* tetragonal URh₂Ge₂ in P4/nmm, No. 129, (100) slab, 4.1 Å film: PBEsol (remark: not the ground state) mean NN distance 2.527 angstrom, z_max − z_min of the slab's atomic positions 3.092 angstrom, shortest interatomic contact 2.490 angstrom
* tetragonal Y₄ScAs₅ in I4/m, No. 87, (100) slab, 9.0 Å film: r2SCAN+SOC IP 4.13 eV
* trigonal LaY₂Ga₆ in P3̄1m, No. 162, Ge-for-Ga substitution (Ge_Ga), 1 in 18: HSE06 ΔE_sub -0.16 eV
* monoclinic CaY₂Se₄ in P2/m, No. 10, neutral Ca self-interstitial (Caᵢ), 28-atom cell: SOGGA11-X (remark: doubtful) total magnetization of the cell 0.000 Bohr magnetons
* rhombohedral GeSi₇C₂ in R3m, No. 160, neutral C monovacancy (V_C) (next to 3 Ge and 1 Si), 30-atom cell, from the pure elements: HSE06 (remark: doubtful: it includes the strain energy of another functional's geometry) ΔEf 0.26 eV
* triclinic BiTaO₄ in P1̄, No. 2, Ge-for-O substitution (Ge_O) (site 8 of 8), 1 in 16: HSE06 average bond length at the dopant site (3 nearest neighbors) 2.410 angstrom, ΔV_atom/V_atom 5.306 %
* zircon-type ScVO4 in I41/amd, Au substituting for Sc, 1 in 6: PBEsol0 calculated maximum gap around the Fermi energy 3.326 eV, calculated E_LUMO − E_HOMO 3.326 eV; vs measured: undoped ScVO4 (I41/amd): optical gap 3.49 eV (77 K, lowest band of the luminescence excitation spectrum)
* triclinic Ga₂TeSe₂ in P1, No. 1: HSE06 ρ_calc 5.085 g/cm3, mean NN distance 2.432 angstrom, cell length a 6.906 angstrom, cell length b 6.941 angstrom, c lattice constant 6.943 angstrom, average distance between Se and its 2 nearest neighbours 2.414 angstrom
* monoclinic Sn₄S₃Se₄Te in Pm, No. 6, neutral antisite S on the Se sublattice (S_Se) (site 2 of 4), 24-atom cell, from the pure elements: mBEEF (remark: doubtful: it includes the strain energy of another functional's geometry) ΔEf -0.21 eV
* rhombohedral Ba₂Pd₆SiP in R3̄m, No. 166, neutral Pd monovacancy (V_Pd), 30-atom cell: PBEsol electronic DOS in a window of about ±0.4 eV centered on the Fermi energy 0.371 states/eV per atom
* tetragonal Mo₄Al₃ in I4/mmm, No. 139, Fe-for-Mo substitution (Fe_Mo) (next to 6 Al and 8 Mo), 1 in 20: r2SCAN cell length a 3.204 angstrom, c lattice constant 20.59 angstrom, average bond length at the dopant site (14 nearest neighbors) 2.843 angstrom, ΔV_atom/V_atom -1.284 %
* monoclinic Y₂Co₂Ga in C2/c, No. 15: LDA (remark: doubtful: it includes the strain energy of another functional's geometry) ΔEf -0.41 eV per atom
* Ag3CuIn3 in P63/mmc, (0001) surface, 11.2 Å film: HSEsol electronic DOS in a window of about ±0.2 eV centered on the Fermi energy 0.326 states/eV per atom
* Sc3Cu2Al7 in C2/m, neutral Sc vacancy (16-fold site), 36-atom cell: PBEsol electronic DOS in a window of about ±0.4 eV centered on the Fermi energy 0.422 states/eV per atom
* TaNiAl₂, (110) thin film, about 8 Å thick (on the ordered crystal's own axes), with Ge for the outermost Al: r2SCAN (remark: doubtful) electronic DOS in a window of about ±0.2 eV centered on the Fermi energy 0.343 states/eV per atom
* orthorhombic NbMoSi in Pnma, No. 62, neutral Si monovacancy (V_Si), 24-atom cell, from the pure elements: PBEsol ΔEf 3.31 eV
* rhombohedral CoPd₂Ni in R3m, No. 160: PBEsol+DMFT maximum PM-phase persistent d-shell moment 1.649 Bohr magnetons, highest instantaneous on-site magnetic moment of the d electrons 1.938 Bohr magnetons, mass enhancement m*/m 3.584
* hexagonal SrCaNI in P6̄m2, No. 187, neutral I monovacancy (V_I) (next to 6 Sr), 32-atom cell: PBEsol (remark: doubtful: the moment doesn't fit the electron count, so bands are partly filled on this k-mesh) calculated maximum gap around the Fermi energy 0.940 eV, calculated E_LUMO − E_HOMO 0.000 eV
* tetragonal Ti₄Ru₅Si in P4/mmm, No. 123, (101) slab, 11.9 Å film: r2SCAN+SOC work function Φ 3.59 eV
* hexagonal NaSrBi in P6̄2m, No. 189, (101̄0) slab, 21.6 Å film: HSE06 conduction band minimum below the vacuum level 2.52 eV
* tetragonal VMn₂Zn in P4/mmm, No. 123, (110) slab, 4.1 Å film: r2SCAN (remark: doubtful) work function Φ 4.55 eV
* NbW2CN2 in Amm2, O substituting for N (next to 2 Nb and 4 W), 25% O: r2SCAN electronic DOS in a window of about ±0.4 eV centered on the Fermi energy 0.375 states/eV per atom
* orthorhombic UAu₂Al₂ in Cmme, No. 67, neutral antisite Al on the U sublattice (Al_U), 30-atom cell: MS1 (remark: not the ground state) electronic DOS in a window of about ±0.4 eV centered on the Fermi energy 0.800 states/eV per atom, DOS spin polarization near EF 42.72 %, total magnetization of the cell 13.97 Bohr magnetons, largest single-site spin moment (m_max) 2.562 Bohr magnetons
* cubic Li₂O in Fm3̄m, No. 225, Se-for-Li substitution (Se_Li), 1 in 16: BEEF-vdW total magnetization of the cell 1 Bohr magnetons, largest single-site spin moment (m_max) 0.358 Bohr magnetons